HSE06 run on MoAu5 (Cmmm) (remark: not the ground state) finished: formation enthalpy = 0.23 eV/atom
HSE06 run on monoclinic In₄Al₃P₆Bi (Cm) finished: computed direct gap E_g,dir = 1.229 eV
rigid-ion Morse (force field) run on orthorhombic BaZnO₂ (Cmcm) finished: V/N = 15.5 Å3/atom [observed: BaZnO2 (P3121): volume 16.84 Å³/atom (diffraction)]
MACE-MPA-0 (machine-learned potential) run on rhombohedral BaMgPdCd (R3m) finished: polycrystalline shear modulus in the Voigt-Reuss-Hill approximation = 15.89 GPa, Hill Young's modulus E_H = 40.89 GPa, elastic modulus C11 = 62.66 GPa, elastic modulus C12 = 27.77 GPa, elastic modulus C13 = 17.67 GPa, elastic modulus C33 = 43.59 GPa
vdW-DF-cx run on hexagonal Sb₂Te finished: V/N = 31.7 Å3/atom
r2SCAN run on rhombohedral BaAu₃Si (R3m) finished: density of states within about 0.2 eV of the Fermi energy = 0.296 states/eV per atom, directionally averaged bare plasma frequency = 4.769 eV, in-plane Drude plasma frequency = 4.692 eV, ω_p ∥ c = 4.920 eV, (ρλ)_avg over directions = 18.88 10⁻¹⁶ Ω m², basal-plane resistivity scaling figure of merit (ρ_0λ) = 19.45 10⁻¹⁶ Ω m²
revTPSS run on cubic LaZn₄Pd (F4̄3m) finished: V/N = 17.0 Å3/atom
r2SCAN run on Sc6Si2GeSe3 (C2/m) finished: density of states within about 0.4 eV of the Fermi energy = 0.224 states/eV per atom, max. Γ phonon freq. (computed cell) = 339.3 cm^-1, mixing enthalpy with respect to R3̄m Sc₂GeSe and R3̄m Sc₂SiSe = 0.005 meV/atom
r2SCAN run on tetragonal CaAuMgSi₂ (I4̄m2) finished: lowest zone-center optical phonon frequency (negative if imaginary) = 97.57 cm^-1
HSE06 run on CaInLaGa (F-43m) finished: computed band-gap energy = 0.00 eV
rSCAN run on K2H2SSe (Pm) finished: electron band mass = 0.39 m_e
r2SCAN run on monoclinic Rb₂HfBr₄I₂ (C2/m), uniaxially strained by -2.4% along [010] finished: lattice parameter a = 13.87 Å, length of lattice vector b = 7.532 Å, c-axis lattice parameter = 7.842 Å, ρ = 4.514 g/cm^3, ⟨d_NN⟩ = 2.892 Å, minimum first-shell distance around I = 2.876 Å